{"formula": "trigonal AlBN₂", "sg": "P3m1", "case": "at 10 GPa", "xc": "HSE06@PBE", "calculated band gap [eV]": 5.26}
{"formula": "LuNi2 Laves phase", "sg": "Fd-3m", "case": "+0.8% uniaxial strain along [001]", "xc": "PW91", "calculated band gap [eV]": 0.00}
{"formula": "monoclinic ordered Sn₀.₅Si₀.₅O₂", "sg": "C2", "xc": "PBE0@PBE", "calculated band gap [eV]": 5.43}
{"formula": "In4TeSe2S", "sg": "Fmm2", "case": "-3% biaxial strain in the (001) plane", "xc": "DFT (LDA)", "calculated band gap [eV]": 0.00}
{"formula": "cubic Pd (palladium)", "sg": "Fm3̄m", "case": "at 7.5 GPa", "xc": "DFT (r2SCAN)", "calculated band gap [eV]": 0.00, "measured": "Pd (Fm-3m) at ambient pressure: band gap = 0 eV (a metal, no gap)"}
{"formula": "rhombohedral MgCdSiGeO₆", "sg": "R3", "xc": "HSE06@PBE", "calculated band gap [eV]": 4.44}
{"formula": "cubic RbBr (rubidium bromide)", "sg": "Fm3̄m", "case": "in the RbI lattice", "xc": "PBE+SOC", "calculated band gap [eV]": 3.69, "measured": "unstrained RbBr (rocksalt, Fm-3m): band gap = 7.4 eV"}
{"formula": "monoclinic ordered Ge₀.₅Si₀.₅O₂", "sg": "C2", "xc": "WC", "calculated band gap [eV]": 4.34}
{"formula": "Rb2NiF6", "sg": "Fm-3m", "xc": "hybrid DFT (HSE06)", "calculated band gap [eV]": 4.24}
{"formula": "orthorhombic ScPb₂TaO₆", "sg": "Amm2", "case": "+3.6% isotropic strain within the (010) plane", "xc": "hybrid DFT (HSE06)", "calculated band gap [eV]": 3.98}
{"formula": "trigonal elemental selenium", "case": "+3.6% isotropic strain within the (112̄0) plane", "xc": "r²SCAN+rVV10", "calculated band gap [eV]": 0.74, "measured": "unstrained Se (P3121): band gap = 1.74 eV"}
{"formula": "rhombohedral NaNO₃ (nitrate of soda)", "sg": "R3m", "xc": "HSE06@PBE", "calculated band gap [eV]": 4.69}
{"formula": "monoclinic As₂S₃ (arsenious sulfide)", "sg": "C2/m", "xc": "revPBE+D3(BJ)", "calculated band gap [eV]": 0.61, "measured": "As2S3 (amorphous, glass): band gap = 2.5 eV"}
{"formula": "NbNi3", "sg": "Pmmn", "case": "-1.2% biaxial strain in the (010) plane", "xc": "vdW-DF-cx", "calculated band gap [eV]": 0.00}
{"formula": "tetragonal Ga₂AlP₃", "sg": "I4̄m2", "case": "(110) biaxial strain, ε∥ = +2%, ε⊥ = 0", "xc": "DFT-PBE", "calculated band gap [eV]": 1.55}
{"formula": "monoclinic AsSb₃Se₃Te₃", "sg": "Cm", "xc": "hybrid DFT (HSE06)", "remark": "doubtful: the step to a band edge, which was taken from another method's bands, may not hold here", "calculated band gap [eV]": 0.28}
{"formula": "trigonal Mg₃Cd₃SeTe₅", "sg": "P3m1", "xc": "PBE0@PBE", "calculated band gap [eV]": 2.12}
{"formula": "rhombohedral NaBiS₂ (sodium bismuth disulfide)", "sg": "R3̄m", "case": "+2.25% isotropic strain within the (0001) plane", "xc": "DFT-PBEsol", "calculated band gap [eV]": 1.18, "measured": "NaBiS2 (alloy, Fm-3m): band gap = 1.4 eV (nanostructure, optical absorption)"}
{"formula": "rhombohedral ordered AlP₀.₅As₀.₅", "sg": "R3m", "xc": "DFT (LDA)", "calculated band gap [eV]": 1.24}
{"formula": "AlGaO3", "sg": "R3c", "xc": "PBE0", "calculated band gap [eV]": 6.80, "measured": "AlGaO3 (alloy, R-3c): band gap = 6.45 eV (film, XPS energy-loss onset)"}
{"formula": "monoclinic TaW₂Mo₂", "sg": "C2/m", "case": "+1.6% isotropic strain within the (001) plane", "xc": "DFT (LDA)", "calculated band gap [eV]": 0.00}
{"formula": "hexagonal LiMg", "sg": "P6̄m2", "case": "+1.5% isotropic strain within the (101̄0) plane", "xc": "DFT (r2SCAN)", "calculated band gap [eV]": 0.00}
{"formula": "CoNiSi4", "sg": "R-3m", "case": "-2.4% biaxial strain in the (0001) plane", "xc": "DFT-PBEsol", "calculated band gap [eV]": 0.00}
{"formula": "ScAlN2", "sg": "C2/m", "case": "+4.5% shear strain between [010] and [100]", "xc": "DFT (r2SCAN)", "calculated band gap [eV]": 1.20}